DFT results

trigonal BaOsBiO6 (space group P312) by AM05 → density of states N(E) averaged over approximately EF ± 0.4 eV 0.418 states/eV per atom, electron spin polarization in an energy window around EF 33.80 %, largest atomic spin magnetic moment 0.695 Bohr magnetons
rhombohedral BiCrF6 (space group R-3) by DFT (r2SCAN) → a-axis length 5.267 Å, c 14.63 Å
K2Na2SeTe (space group P4mm), As substituting for Te, 1 in 8 by r2SCAN+D3(BJ)-ATM → total spin magnetic moment of the cell 1 Bohr magnetons, largest atomic spin magnetic moment 0.548 Bohr magnetons
Sn2Ge3STe4 (space group Cm) by optB86b-vdW → atomic volume 28 Å^3/atom
Ba2Bi5As (space group Cm) by DFT (r2SCAN) → atomic volume 37 Å^3/atom
tetragonal BaPdGe3(100) surface (space group I4mm), film thickness 9.1 Å by TM (remark: doubtful: it includes the strain energy of another functional's geometry) → E_surf 0.9 J m⁻²
rhombohedral BiFeAl2O6 (space group R3), neutral V_Al center (site 2 of 2), 40-atom simulation cell by r2SCAN+rVV10 (remark: not the ground state) → total spin magnetic moment of the cell 19 Bohr magnetons, largest atomic spin magnetic moment 4.013 Bohr magnetons
NbWSe3Te (space group P3m1) by r2SCAN+rVV10 → a-axis length 3.437 Å, c 26.59 Å
tetragonal HfIn2 (space group P4/mmm), neutral V_Hf center, 24-atom simulation cell by DFT (r2SCAN) → average nearest-neighbor outward relaxation at the defect site -0.034 Å, maximum displacement of a host atom from its unrelaxed position 0.035 Å
tetragonal LaScZn2 (space group P4/mmm), neutral O_i center, pure-element reservoirs, 32-atom supercell by MACE-MPA-0 (machine-learned potential) → E_form -4.6 eV
orthorhombic Al3P2Sb(100) surface (space group Imm2), film thickness 12.1 Å by DFT (r2SCAN) → EA 4.3 eV
Ta2Ni3Ge (space group P63/mmc), (10-10) surface, 12.6 Å film by DFT (r2SCAN) → work function 4.4 eV
monoclinic Mo3MnAl2C2 (space group Cm) by DFT (PBEsol) → density of states N(E) averaged over approximately EF ± 0.4 eV 0.518 states/eV per atom, electron spin polarization in an energy window around EF -15.24 %, largest atomic spin magnetic moment 1.561 Bohr magnetons
cubic Co6BPb2 (space group Fm-3m) by DFT (LDA) → density of states N(E) averaged over approximately EF ± 0.4 eV 1.504 states/eV per atom, electron spin polarization in an energy window around EF -44.52 %, largest atomic spin magnetic moment 0.568 Bohr magnetons
monoclinic CsTaSBr4 (space group C2) by SCAN+rVV10 → average electron effective mass 1.38 m_e
tetragonal Co2WSi3 (space group P-4m2), Mo_W center, 1 of 4 replaced by DFT (PBEsol) → substitution energy E_sub -0.2 eV
monoclinic SbGaS2Te(010) surface (space group Cc), film thickness 13.9 Å by HISS → calculated band-gap energy 1.8 eV
monoclinic PtPd2Au (space group C2/m) by hybrid DFT (HSE06) (remark: doubtful: it includes the strain energy of another functional's geometry) → heat of formation 0.0 eV atom⁻¹
monoclinic Mg2CuPt11Ga2 (space group Cm), two solute atoms far from each other by DFT (r2SCAN) → d_min(Cu–Cu) 4.781 Å
orthorhombic dibarium silicide (space group Pnma) by SevenNet-0+D3(BJ) (machine-learned potential) (remark: doubtful: it relaxed to a cell whose proportions differ from the given one's by over 8%) → heat of formation -0.4 eV atom⁻¹; vs experimental value: formation enthalpy -107 kJ/mol (powder, Knudsen effusion vapour pressures)
orthorhombic CaCuBi(010) surface (space group Pnma), film thickness 6.9 Å by SevenNet-0 (machine-learned potential) → E_surf 0.5 J m⁻²
trigonal ZrMoSeTe3 (space group P3m1), Sb_Te center (site 3 of 3), 1 of 12 replaced by rVV10 → density of states N(E) averaged over approximately EF ± 0.4 eV 0.513 states/eV per atom
tetragonal MnPd4(001) surface (space group I4/m), film thickness 3.9 Å by DFT (PBEsol) (remark: not the ground state) → work function 5.0 eV
monoclinic Ba2CN2Br2 (space group C2/m), Se_Br center, 1 of 8 replaced by hybrid DFT (HSE06) → calculated max. energy gap near EF 3.456 eV, calculated energy gap between occupied and unoccupied states 1.322 eV, total spin magnetic moment of the cell 1 Bohr magnetons, largest atomic spin magnetic moment 0.795 Bohr magnetons